NbMnAs (space group Pnma) was studied in DFT (PBE), where its volume equals 15 Å3/atom.
Sr$_{8}$Fe$_{2}$Sb$_{2}$S$_{7}$ (space group C2/m) was studied in r2SCAN+rVV10, where its volume equals 27 Å3/atom.
Within DFT (PBE), LiAlSi2N4 (space group P1) is found to have a volume of 10 Å3/atom.
Within DFT (r2SCAN), CaAl$_{2}$ThO$_{6}$ (space group I$\bar{4}$2m) is found to have a volume of 10 Å3/atom.
Within r2SCAN+U, BaMn$_{5}$O$_{6}$ (space group P31m) is found to have a volume of 15 Å3/atom.
Zr3Pt3Sb4 (space group I-43d) was studied in DFT (r2SCAN), where its volume equals 21 Å3/atom.
Within r2SCAN+rVV10, ReSeBr3 (space group C2/m) is found to have a volume of 25 Å3/atom.
anti-NiAs-type RhB (NM calculation) was studied in DFT (r2SCAN), where its volume equals 10 Å3/atom.
MnCr$_{4}$VS$_{8}$ (space group C2/m) was studied in DFT (r2SCAN), where its volume equals 17 Å3/atom.
EuRhGe (space group I4$_{1}$md) was studied in DFT (r2SCAN), where its volume equals 22 Å3/atom.
Li$_{2}$TlGaO$_{4}$ (space group I$\bar{4}$2m) was studied in DFT (r2SCAN), where its volume equals 12 Å3/atom.
Within r2SCAN+U, CoPa$_{2}$O$_{6}$ (space group I4/mmm) is found to have a volume of 12 Å3/atom.
NaFeO$_{2}$ (space group Fd$\bar{3}$m) was studied in r2SCAN+U, where its volume equals 19 Å3/atom. As measured, NaFeO2 (Pna21) has a volume of 13.60 Å³/atom (diffraction).
Ta$_{2}$OsIr (space group I4/mmm) was studied in DFT (r2SCAN), where its volume equals 16 Å3/atom.
Ca$_{2}$Ge$_{3}$O$_{8}$ (space group R$\bar{3}$m) was studied in hybrid DFT (HSE06), where its volume equals 12 Å3/atom.
Within hybrid DFT (HSE06), LuHfNbO$_{6}$ (space group Pc) is found to have a volume of 12 Å3/atom.
Within DFT (r2SCAN), Li$_{2}$BaSrH$_{6}$ (space group P4/mmm) is found to have a volume of 12 Å3/atom.
MoO$_{2}$Br$_{2}$ (space group Fmm2) was studied in rev-vdW-DF2, where its volume equals 23 Å3/atom.
Ca$_{3}$Fe$_{5}$O$_{11}$ (space group Pm) was studied in r2SCAN+U, where its volume equals 11 Å3/atom.
Os4RhIr4 (space group I4/mmm) was studied in DFT (PBE), where its volume equals 14 Å3/atom.
Within DFT (r2SCAN), ScCoSb (space group Pnma) is found to have a volume of 18 Å3/atom.
LiCuMnS$_{2}$ (space group I2$_{1}$2$_{1}$2$_{1}$) was studied in DFT (r2SCAN), where its volume equals 18 Å3/atom.
Within DFT (r2SCAN), Ag4SO4 (space group I-42m) is found to have a volume of 15 Å3/atom.
RbCo2O4 (space group P21/m) was studied in DFT (r2SCAN), where its volume equals 13 Å3/atom.
Rb$_{5}$Fe$_{3}$Cl$_{12}$ (space group Fmm2) was studied in r2SCAN+U+rVV10, where its volume equals 29 Å3/atom.
bonacinaite (ScAsO$_{4}$·2H$_{2}$O) was studied in r2SCAN+rVV10, where its volume equals 11 Å3/atom.
Within DFT (r2SCAN), Sc$_{4}$ZnGa (space group P$\bar{6}$m2) (NM calculation) is found to have a volume of 20 Å3/atom.
Within DFT (r2SCAN), SrCO$_{3}$ (space group P2$_{1}$2$_{1}$2$_{1}$) is found to have a volume of 14 Å3/atom. Measurements on SrCO3 (Pnma) find a volume of 12.84 Å³/atom (diffraction).
Within r2SCAN+rVV10, Rb2CaMgI6 (space group Fm-3m) is found to have a volume of 42 Å3/atom.
Cs$_{3}$FeF$_{6}$ (space group Fm$\bar{3}$m) was studied in r2SCAN+U, where its volume equals 21 Å3/atom.
Within DFT (PBE), CaCu3Pt4O12 (space group Im-3) is found to have a volume of 11 Å3/atom. In the lab, it shows a volume of 10.50 Å³/atom (diffraction).
KNaS (space group Pnma) was studied in HSEsol, where its volume equals 24 Å3/atom.